Calculated properties

Q: What does r2SCAN give for Mg7In in P-6m2?
A: The phonon-limited resistivity at 300 K is 8.5 μΩ cm.

Task: estimate the HSE12 result for Ca3GeO5 in P-43m (remark: without LO-TO splitting).
Answer: highest zone-center phonon 818 cm⁻¹

Task: estimate the PBEsol result for CdZn₇S₅Se₃ in P3m1, trigonal.
Answer: lowest optical phonon at the zone centre (negative if imaginary) 26.36 cm⁻¹

Q: What does PBEsol give for Sn₄O₂F₂IBr in Cmm2, orthorhombic (remark: doubtful: the cell and its end members may not have kept one structure)?
A: The energy of mixing from Sn2OFBr and Sn2OFI in the Cmme structure is 5.093 meV/atom.

Q: What does r2SCAN give for Mg₄S₂SeTe in Amm2, orthorhombic?
A: The electron effective mass is 0.28 electron masses.

In experiments on CdS (F-43m) at ambient pressure, the volume is 24.81 Å³/atom (diffraction).
Task: estimate the r2SCAN result for CdS in P6₃mc, hexagonal (at 1.5 gigapascals).
Answer: volume 24.8 Å³ per atom

Q: What does r2SCAN give for BaSrScSbO₆ in F4̄3m, cubic?
A: The formation energy is -2.95 eV per atom.

Measurements on Ni2B (I4/mcm) at ambient pressure find a volume of 8.82 Å³/atom (diffraction).
Q: What does MS-PBEl give for Ni₂B in I4/mcm, tetragonal (at 4.5 gigapascals)?
A: The volume is 8.4 Å³ per atom.